DFT results

tetragonal ZrOS (P4/nmm) by DFT-PBE => unit cell dimension a 3.611 Å, c-axis lattice parameter 6.392 Å, ρ 5.550 g/cm³, mean nearest-neighbor separation 2.384 Å, minimum first-shell distance around Zr 2.200 Å, longest center-to-vertex distance in the Zr coordination polyhedron 2.200 Å; vs expt.: ZrOS (phase not stated): density = 4.87 g/cm³
MgZn3S3Te (P3m1), +1.5% uniaxial strain along [11-20] by DFT-PBEsol => E$_{strained}$ − E$_{unstrained}$ 1.091 meV atom⁻¹, σ (uniaxial, tension positive) 1.047 GPa
α-cristobalite SiO2 (P43212), -2% uniaxial strain along [110] by DFT-PBE => mean transverse normal strain 0.033 %
MoSSe, free-standing 2D crystal, strained +3% along both in-plane axes by DFT-r2SCAN (remark: without LO-TO splitting) => highest Γ-point phonon frequency 427 cm-1
rhombohedral GaBN$_{2}$ (R3m) by DFT (LDA) => E$_{f}$ -0.81 eV per atom
rhombohedral AgSbTeSe (R3m), fixed AuSbTeSe cell by RPBE (remark: doubtful) => DOS near E$_{F}$ (about ±0.2 eV) 0.122 states/eV per atom
NbO2, sheet, -1.6% uniaxial strain along a shortest lattice vector by PW91 (remark: doubtful: the cells may differ in a second way, such as a distortion that only some of them made, so their differences needn't come from the stated change) => DOS near E$_{F}$ (about ±0.2 eV) 0.519 states/eV per atom
fcc Ca by DFT-PBE => bulk modulus 18 GPa; vs expt.: bulk modulus = 17 GPa (fcc)
rhombohedral ordered CdS$_{0.6}$Se$_{0.4}$ (R3m) by DFT-PBE => effective mass of electrons 0.09 m_0
Al3As2Sb (P3m1), +4.5% shear strain between [11-20] and [1-100] by GW (G0W0@LDA) => calculated minimum vertical band gap 0.910 eV
wurtzite GaP (P6$_{3}$mc), (10$\bar{1}$0) plane strained biaxially by -2% by GFN1-xTB (tight binding) => minimum optical phonon frequency ω$_{min}$ at the Γ point (imaginary modes negative) 68.37 cm-1
rock-salt InP by PET-MAD-S 1.6 (machine-learned potential) => modulus of rigidity (Hill average) 49.91 GPa, isotropic Young's modulus in the Voigt–Reuss–Hill (VRH) scheme 123.5 GPa, elastic stiffness c11 158.1 GPa, elastic stiffness c12 38.45 GPa, elastic stiffness c44 44.20 GPa, Poisson's ratio ν$_{H}$ in the Hill approximation 0.237; vs expt.: InP (F-43m): shear modulus = 33 GPa, Young's modulus = 86 GPa, Poisson's ratio = 0.292 (isotropic average of measured elastic constants)
orthorhombic MgZnSn$_{4}$O$_{10}$ (Amm2), (001) plane strained biaxially by +1% by DFT-r2SCAN => V/N 13.2 Å3/atom
orthorhombic ordered AlP$_{0.25}$As$_{0.75}$ (Amm2) by DFT-PBEsol (remark: without LO-TO splitting) => highest Γ-point phonon frequency 400 cm-1
orthorhombic TaNb$_{2}$N$_{3}$ (Amm2), -2% uniaxial strain parallel to [100] by DFT-PBE => V/N 10.6 Å3/atom
Zr5CN4 (I4/m) by DFT (LDA) => V/N 11.8 Å3/atom
Ba3LuV2O9 (P63/mmc) by DFT-r2SCAN => largest single-site spin moment (m$_{max}$) 0.450 μ_B
rock-salt RbI (Fm$\bar{3}$m) by RPBE => directional harmonic mean hole mass ⟨1/m$_{h}$*⟩⁻¹ 1.576 m_0
PbO, sheet, on the lattice of SnO by DFT-r2SCAN => mean nearest-neighbor separation 2.220 Å, geometric thickness (center to center of the outermost atoms) 2.702 Å
rhombohedral Li$_{8}$IrO$_{6}$ (R$\bar{3}$), at 2.5 GPa by DFT (LDA) => magnetic moment 0.07 μB per atom
orthorhombic ordered GeS$_{0.5}$Se$_{0.5}$ (Pmn2$_{1}$) by rVV10 => unit cell dimension a 3.834 Å, unit cell dimension b 11.02 Å, c-axis lattice parameter 4.481 Å, ρ 4.495 g/cm³, mean nearest-neighbor separation 2.539 Å
tetragonal Nb$_{2}$ZrTiO$_{8}$ (P$\bar{4}$2m) by DFT-PBE => E$_{f}$ -2.80 eV per atom
hexagonal InTaC$_{2}$ (P6$_{3}$mc) by DFT-PBE => directional harmonic mean hole mass ⟨1/m$_{h}$*⟩⁻¹ 1.315 m_0
wurtzite CdTe (P6$_{3}$mc) by DFT-PBEsol (remark: without LO-TO splitting) => highest Γ-point phonon frequency 144 cm-1; vs expt.: CdTe (F-43m): highest zone-centre phonon = 141 cm⁻¹ (Raman scattering)